Task: estimate the PBEsol result for LiSmS2 [R-3m].
Answer: volume 20.4 Å³ per atom

Q: What does PBEsol give for tetragonal Ta$_2$Au$_9$Ni intermetallic [P4/mmm, No. 123]?
A: The volume is 16.7 Å³ per atom.

Task: estimate the rev-vdW-DF2 result for W3TiS8 [P-6m2].
Answer: volume 18.2 Å³ per atom

Experimentally, unstrained MgAl2O4 (Fd-3m) has a volume of 9.42 Å³/atom (diffraction).
Task: estimate the r2SCAN result for rhombohedral magnesium aluminum oxide [R3m, No. 160] (uniaxial strain ε = -1.2% along [11-20]).
Answer: volume 9.4 Å³ per atom

When unstrained Mo2B (I4/mcm) is measured, the volume is 12.15 Å³/atom (diffraction).
Task: estimate the PBEsol result for tetragonal dimolybdenum boride [I4/mcm, No. 140] (-1.5% biaxial strain parallel to (100)).
Answer: volume 11.8 Å³ per atom

As measured, BiO2 (P21/m) has a volume of 23.80 Å³/atom (298 K, diffraction).
Q: What does MACE-MPA-0 (machine-learned potential) give for tetragonal bismuth tetroxide [P4$_2$/mnm, No. 136] (initially in the rutile phase)?
A: The volume is 15.9 Å³ per atom.

Q: What does PET-OMat-S (machine-learned potential) give for tetragonal NbV$_4$Rh$_5$ intermetallic [P4/mmm, No. 123]?
A: The volume is 14.2 Å³ per atom.

Task: estimate the rSCAN result for cubic Y$_3$GeC [Pm-3m, No. 221].
Answer: volume 22.2 Å³ per atom

Q: What does r2SCAN give for rhombohedral CoNi$_3$Fe$_4$ intermetallic [R3m, No. 160]?
A: The volume is 11.3 Å³ per atom.

In experiments on Si3N4 (P63/m), the volume is 10.40 Å³/atom (295 K, diffraction).
Task: estimate the r2SCAN result for γ-Si3N4 [Fd-3m].
Answer: volume 8.3 Å³ per atom

Q: What does r2SCAN give for trigonal Ga$_4$Al$_2$As$_3$Sb$_3$ [P3m1, No. 156] (-1.5% biaxial strain parallel to (0001))?
A: The volume is 25.3 Å³ per atom.

Experiment gives unstrained TiIr (P4/mmm) a volume of 14.74 Å³/atom (diffraction).
Task: estimate the r2SCAN+rVV10 result for L10 TiIr (uniaxial strain ε = +0.8% along [110]).
Answer: volume 14.9 Å³ per atom